Simulation summary

According to r2SCAN, the (11-20) hexagonal Au3Pt2Ba surface [P6/mmm] has a work function Φ of 4.26 eV. At the r2SCAN level, orthorhombic PtCoP [Pnma] shows a heat of formation of -0.40 eV per atom. According to r2SCAN, KWO3 [P63/mmc] has a G of 71 GPa and an E of 185 GPa. According to r2SCAN+rVV10, orthorhombic Bi3LiO8 [Immm] has a cell volume per atom of 12.8 Å3/atom. According to r2SCAN, Nb5Se2S2 [P42/n] has a bulk modulus B0 of 131 GPa. According to HSE06, pyrite-type FeSe2 has a calculated smallest direct gap of 1.52 eV. According to r2SCAN, trigonal RuSrO3 [P321] has a net magnetization of 0.00 μ_B/atom. Experiment gives RuSrO3 (orthorhombic distorted perovskite (GdFeO3 type), Pnma) a saturation moment per atom of 0.28 μB (high-field magnetization). According to r2SCAN, orthorhombic WBa3N4 [Pbca] has a bulk modulus B0 of 49 GPa. At the r2SCAN level, ScZr2As3 [P4/nmm] shows a heat of formation of -1.39 eV per atom. According to r2SCAN, tetragonal Hf5Sc18SrN24 [I4/mmm] has a G of 171 GPa and an E of 407 GPa. According to r2SCAN, the (411) tetragonal ZnPt8 surface [I4/mmm] has a work function Φ of 5.42 eV. At the r2SCAN level, the (100) monoclinic Al2Be11Si11P24 surface [C2] shows a specific surface energy of 1.35 J m-2. At the r2SCAN level, the (111) cubic MoW2Sc surface [F-43m] shows a specific surface energy of 2.41 J m-2. At the r2SCAN+rVV10 level, triclinic SbCNS3F6 [P-1] (remark: the magnetic order is undecided) shows a max. atomic moment of 0.20 μB and a spontaneous magnetization of 0.06 T. At the HSE06 level, orthorhombic AlIn8As9 [Cmc2_1] shows a calculated SOC-corrected band gap of 0.60 eV. According to r2SCAN, monoclinic AlInF4 [C2/c] has an ε∞ (r2SCAN) of 3.30.